Simulation summary

Crystal, Space group, Case, Theory, Remark, Result, experimental value
α-Ti, P63/mmc, at 3 GPa, DFT-r2SCAN, -, atomic volume 16.9 Å³ per atom, Ti (P63/mmc) at ambient pressure: volume = 17.66 Å³/atom (diffraction)
cubic cadmium(II) telluride, F-43m, -, DFT-PBEsol, -, average lattice thermal conductivity at 300 K 6.475 W/m-K; average lattice thermal conductivity of the isotopically pure crystal at 300 K 6.636 W/m-K, thermal conductivity = 0.06 W/(cm K) (300 K)
bcc elemental tantalum, -, -, DFT-r2SCAN, -, density of states N(E) averaged over approximately EF ± 0.2 eV 1.263 states/eV per atom; mean Fermi speed 6.130 10⁵ m/s, -
zinc-blende gallium monoarsenide, F-43m, under +1.5% shear between [110] and [001], HSE06@PBE, -, theoretical energy band gap 1.06 eV, "unstrained GaAs (sphalerite, F-43m): band gap = 1.42 eV (298 K)"
epsilon-titanium(II) hydride, -, -, LDA (VWN), -, "density of states N(E) averaged over approximately EF ± 0.2 eV 0.388 states/eV per atom; mean Fermi speed 2.456 10⁵ m/s; Drude ħω_p (rms average over x, y and z) 3.166 eV; intraband plasma frequency ωp (E ∥ ab) 3.095 eV; unscreened plasma frequency along c 3.303 eV; orientationally averaged ρλ figure of merit 14.83 10⁻¹⁶ Ω m²", -
CaMg2Sb2, P-3m1, external pressure of 1 GPa, HSE06@PBE, -, theoretical energy band gap 1.28 eV, -
TaWMoRh, F-43m, -, MACE-MPA-0 (machine-learned potential), -, B0 291 GPa, -
CsCl-type BePd, -, -, DFT-r2SCAN, -, "elastic constant C44 85.97 GPa; Drude ħω_p (rms average over x, y and z) 7.268 eV; orientationally averaged ρλ figure of merit 7.811 10⁻¹⁶ Ω m²; Poisson's ratio (Voigt–Reuss–Hill average) 0.336; polycrystalline longitudinal sound velocity 5.684 km/s; speed of sound (shear waves, polycrystal) 2.826 km/s", -
SrH2 (strontium dihydride), Fm-3m, -, HSE06@PBE, -, theoretical energy band gap 1.74 eV, -
Ca3SiN, Pm-3m, with the lattice vectors of Ca3GeN, DFT-PBEsol, doubtful, λep 0.402, -
In2AlSb3, Imm2, -, DFT-PBEsol, doubtful: the gap is so narrow that the bands may be inverted, directional harmonic mean hole mass ⟨1/mh*⟩⁻¹ 0.044 m_e, -
alpha-hafnium metal, -, -, DFT-PBEsol, -, cell length a 3.160 Å; unit-cell parameter c 5.001 Å; density ρ 13.71 g/cm^3; average nearest-neighbor distance 3.095 Å; minimum distance from Hf to any other atom 3.095 Å, "a = 3.19 Å (hexagonal), density = 13.09 g/cm³ (at STP)"
Ti2VCN2, P3m1, -, WC, -, density of states N(E) averaged over approximately EF ± 0.2 eV 0.437 states/eV per atom, -
hcp Ag, P63/mmc, -, PBE+rVV10L, without LO-TO splitting, highest optical phonon frequency at Γ 163 cm⁻¹, -
BN (boron nitride), F-43m, "(001) plane strained biaxially by +2%, remaining dimensions unchanged", DFT-PBEsol, -, "directional harmonic mean hole mass ⟨1/mh*⟩⁻¹ 0.516 m_e; E_strained − E_unstrained 13.59 meV per atom; average in-plane normal stress (+ tensile, − compressive) 17.97 GPa", -
hexagonal indium mononitride, -, external pressure of 3 GPa, DFT (LDA), doubtful: the gap is so narrow that the bands may be crossed or inverted, theoretical Eg^dir 0.030 eV, InN (P63mc) at ambient pressure: band gap = 0.69 eV